Calculated properties

## cubic CrMo2W [#216], (110) surface plane, 4.3 Å film
PBEsol results
remark: doubtful
maximum site-projected spin moment: 0.000 μ_B

## tetragonal Co2IrPt [#129], (100) surface plane, 3.7 Å film
HSE06 results
remark: doubtful: the result may owe much to the strain of another method's geometry
maximum site-projected spin moment: 2.405 μ_B

## perovskite CrO3Y, (001) surface plane, 7.8 Å film
PBEsol+U results
remark: not the ground state
maximum site-projected spin moment: 2.837 μ_B

## dittmarite-type H2KNiO5P
LDA results
maximum site-projected spin moment: 1.570 μ_B

## cubic CeMg [#221]
PBEsol+SOC results
remark: doubtful
maximum site-projected spin moment: 0.378 μ_B
experimental value: ordered moment = 1.85 μB (CsCl type, for Ce, 4.2 K)

## FeAsO4 [C2]
PBEsol results
maximum site-projected spin moment: 3.685 μ_B
experimental value: FeAsO4 (P21/c): ordered moment = 4.01 μB (for Fe, 4.2 K, time-of-flight neutron powder diffraction)

## tetragonal GaMn3Pt12 [#123]
r2SCAN results
maximum site-projected spin moment: 4.136 μ_B

## RhPtNiGa [F-43m]
PBEsol results
maximum site-projected spin moment: 0.587 μ_B